First-principles data

GeTe (Pnma); r²SCAN+rVV10; bulk modulus 25 GPa [expt.: GeTe (rhombohedral, R3m): bulk modulus 38.7 GPa (ceramic, 300 K, derived from ultrasonic sound velocities)]